| Crystal | Symmetry | System | observed | Method | Result |
|---|---|---|---|---|---|
| Cd2 Se3 Zn1 | Cmc21, no. 36 | same cell size and shape as Cd2ZnS3 | unstrained Cd2 Se3 Zn1 (alloy, P63mc): band gap 1.99 eV (295 K, photoluminescence) | DFT-HSE06 | calculated minimum direct energy gap 2.187 eV |
| Sc2 Se3 | Pnma, no. 62 | - | - | DFT-HSE06 | mean atomic volume 21 A^3/atom |